[DFT-r2SCAN] tetragonal CoAl3 (P4/mmm, tetragonal) (remark: without LO-TO splitting): highest phonon wavenumber at q = 0 (without LO–TO splitting) = 330 cm⁻¹
[MACE-MPA-0 (machine-learned potential)] orthorhombic Ca2ZrSnO6 (Pmm2, orthorhombic) (remark: without LO-TO splitting): highest phonon wavenumber at q = 0 (without LO–TO splitting) = 735 cm⁻¹
[DFT-PBE] cubic K2SnCl6 (Fm-3m, cubic), +1.5% biaxial strain in the (001) plane (remark: without LO-TO splitting): highest phonon wavenumber at q = 0 (without LO–TO splitting) = 295 cm⁻¹ [measured: unstrained K2SnCl6 (Fm-3m): highest zone-centre phonon = 322 cm⁻¹ (powder, Raman spectroscopy)]
[DFT-PBE] trigonal AuCuSb2 (P-3m1, trigonal) (remark: without LO-TO splitting): highest phonon wavenumber at q = 0 (without LO–TO splitting) = 183 cm⁻¹
[PW91] orthorhombic ordered Si0.5Ge0.5 (Pmma, orthorhombic), +2.4% biaxial strain in the (100) plane (remark: without LO-TO splitting): highest phonon wavenumber at q = 0 (without LO–TO splitting) = 453 cm⁻¹ [measured: Si0.5Ge0.5 (diamond-type random alloy, Fd-3m): highest zone-centre phonon = 490 cm⁻¹ (film, 300 K, Raman scattering)]
[PET-OMat-S (machine-learned potential)] tetragonal ThRu2Ge2 (I4/mmm, tetragonal), -0.8% uniaxial strain along [110] (remark: without LO-TO splitting): highest phonon wavenumber at q = 0 (without LO–TO splitting) = 282 cm⁻¹
[DFT-r2SCAN] cubic BaB6 (Pm-3m, cubic), -3.6% biaxial strain in the (110) plane (remark: without LO-TO splitting): highest phonon wavenumber at q = 0 (without LO–TO splitting) = 1229 cm⁻¹
[SevenNet-0 (machine-learned potential)] rock-salt InN (Fm-3m) (remark: without LO-TO splitting): highest phonon wavenumber at q = 0 (without LO–TO splitting) = 267 cm⁻¹ [measured: InN (F-43m): highest zone-centre phonon = 457 cm⁻¹ (film, Raman scattering)]
[GFN1-xTB (tight binding)] trigonal ordered Ga0.5Al0.5As (P3m1, trigonal) (remark: without LO-TO splitting): highest phonon wavenumber at q = 0 (without LO–TO splitting) = 321 cm⁻¹
[PET-OMat-S (machine-learned potential)] rhombohedral ordered In0.2Ga0.8As (R3m, rhombohedral) (remark: without LO-TO splitting): highest phonon wavenumber at q = 0 (without LO–TO splitting) = 255 cm⁻¹
[DFT-PBE] tetragonal Hf2Ge2PI (P4mm, tetragonal) (remark: without LO-TO splitting): highest phonon wavenumber at q = 0 (without LO–TO splitting) = 227 cm⁻¹
[SevenNet-0 (machine-learned potential)] tetragonal Mg3Na2P2S (P4/mmm, tetragonal), -2.4% biaxial strain in the (001) plane (remark: without LO-TO splitting): highest phonon wavenumber at q = 0 (without LO–TO splitting) = 362 cm⁻¹
[EAM (force field)] trigonal FeCo3Ni2 (P3m1, trigonal) (remark: without LO-TO splitting): highest phonon wavenumber at q = 0 (without LO–TO splitting) = 311 cm⁻¹
[MACE-MPA-0 (machine-learned potential)] CrFe2Co2Ni7 (P-4m2) (remark: without LO-TO splitting): highest phonon wavenumber at q = 0 (without LO–TO splitting) = 262 cm⁻¹
[PET-OMat-S (machine-learned potential)] trigonal YAlP2 (P3m1, trigonal) (remark: without LO-TO splitting): highest phonon wavenumber at q = 0 (without LO–TO splitting) = 394 cm⁻¹
[PET-MAD-S 1.6 (machine-learned potential)] BaLaAuSi3 (Amm2) (remark: without LO-TO splitting): highest phonon wavenumber at q = 0 (without LO–TO splitting) = 436 cm⁻¹
[PET-OMat-S (machine-learned potential)] tetragonal YLuAl2O6 (I-42m, tetragonal), at 10 GPa (remark: without LO-TO splitting): highest phonon wavenumber at q = 0 (without LO–TO splitting) = 831 cm⁻¹
[r²SCAN+rVV10] trigonal InGaSeTe (P-3m1, trigonal), +2% biaxial strain in the (0001) plane, other dimensions held (remark: without LO-TO splitting): highest phonon wavenumber at q = 0 (without LO–TO splitting) = 248 cm⁻¹
[MACE-MPA-0 (machine-learned potential)] trigonal LaScO3 (P3m1, trigonal) (remark: without LO-TO splitting): highest phonon wavenumber at q = 0 (without LO–TO splitting) = 560 cm⁻¹
[SevenNet-0 (machine-learned potential)] orthorhombic Ba2FeNbO6 (Amm2, orthorhombic) (remark: without LO-TO splitting): highest phonon wavenumber at q = 0 (without LO–TO splitting) = 644 cm⁻¹
[DFT-PBEsol] rhombohedral ordered In0.5Al1.5O3 (R3, rhombohedral), on the lattice of GaAl3O6 (remark: without LO-TO splitting): highest phonon wavenumber at q = 0 (without LO–TO splitting) = 777 cm⁻¹
[EAM (force field)] B2 MgAg, -1.5% biaxial strain in the (001) plane (remark: without LO-TO splitting): highest phonon wavenumber at q = 0 (without LO–TO splitting) = 244 cm⁻¹
[AM05] zinc blende Sn0.5Ge0.5 (remark: without LO-TO splitting): highest phonon wavenumber at q = 0 (without LO–TO splitting) = 235 cm⁻¹
[DFT (LDA)] orthorhombic In2GaP3 (Imm2, orthorhombic) (remark: without LO-TO splitting): highest phonon wavenumber at q = 0 (without LO–TO splitting) = 371 cm⁻¹
[DFT-PBEsol] alpha-Ti (P63/mmc, hexagonal) (remark: without LO-TO splitting): highest phonon wavenumber at q = 0 (without LO–TO splitting) = 194 cm⁻¹
[DFT-PBE] fluorite-type MgF2, -3% uniaxial strain along [110] (remark: without LO-TO splitting): highest phonon wavenumber at q = 0 (without LO–TO splitting) = 388 cm⁻¹ [measured: unstrained MgF2 (rutile, P42/mnm): highest zone-centre phonon = 511.2 cm⁻¹ (single crystal, 300 K, Raman spectroscopy)]
[DFT-PBEsol] rhombohedral ordered Mg0.5Cd0.5S (R3m, rhombohedral), -3% biaxial strain in the (10-10) plane (remark: without LO-TO splitting): highest phonon wavenumber at q = 0 (without LO–TO splitting) = 353 cm⁻¹
[CHGNet 0.3.0 (machine-learned potential)] tetragonal BaFe2HfO6 (P4/mmm, tetragonal) (remark: without LO-TO splitting): highest phonon wavenumber at q = 0 (without LO–TO splitting) = 650 cm⁻¹
[SevenNet-0 (machine-learned potential)] hexagonal NaLiHg (P-6m2, hexagonal) (remark: without LO-TO splitting): highest phonon wavenumber at q = 0 (without LO–TO splitting) = 258 cm⁻¹
[optB88-vdW] rhombohedral CuScO2 (remark: without LO-TO splitting): highest phonon wavenumber at q = 0 (without LO–TO splitting) = 678 cm⁻¹
[DFT-PBE] marcasite-type RuAs2, +2.4% biaxial strain in the (001) plane (remark: without LO-TO splitting): highest phonon wavenumber at q = 0 (without LO–TO splitting) = 269 cm⁻¹
[DFT-PBE] tetragonal MgSnN2 (I-42d, tetragonal) (remark: without LO-TO splitting): highest phonon wavenumber at q = 0 (without LO–TO splitting) = 613 cm⁻¹